DFT results

Ta1 Te5 Y2 [P-1] was studied in r2SCAN+rVV10, where its volume per atom equals 33 Å3/atom.
In3P2 [Cm] (no spin) was studied in r2SCAN+rVV10, where its volume per atom equals 26 Å3/atom.
Within r2SCAN+rVV10, As1 Nb1 S5 [C2/c] is found to have a volume per atom of 25 Å3/atom.
Mn7 O18 Si2 [P42/mnm] was studied in r2SCAN+U, where its volume per atom equals 9 Å3/atom.
Ga5 Si1 [P-1] was studied in r2SCAN, where its volume per atom equals 20 Å3/atom.
Within r2SCAN, Ir1 Sn1 Zr2 [P-1] (spin polarization neglected) is found to have a volume per atom of 21 Å3/atom.
Within r2SCAN+rVV10, Bi1 O1 S1 [P4/nmm] is found to have a volume per atom of 19 Å3/atom.
Within r2SCAN+rVV10, S1 Sn1 Zn1 [P21] is found to have a volume per atom of 25 Å3/atom.
Mg6 N7 Ti8 [R-3m] was studied in r2SCAN, where its volume per atom equals 13 Å3/atom.
Within r2SCAN+rVV10, S4 Ti1 W1 [P63/mmc] is found to have a volume per atom of 18 Å3/atom.
Au1 Hf1 Na1 O3 [Imma] was studied in r2SCAN, where its volume per atom equals 18 Å3/atom.
Within r2SCAN, Al1 Ni2 Sc1 [Pnma] is found to have a volume per atom of 14 Å3/atom.
Within r2SCAN, Ti4Mn [P213] is found to have a volume per atom of 17 Å3/atom.
Sr3MgGeP4 [P212121] was studied in r2SCAN, where its volume per atom equals 26 Å3/atom.
Experiment gives YCo2 (Fd-3m) a volume of 15.65 Å³/atom (diffraction). Within r2SCAN, C15 YCo2 is found to have a volume per atom of 15 Å3/atom.
Within r2SCAN, O7 Os2 Sr2 [Fd-3m] is found to have a volume per atom of 13 Å3/atom.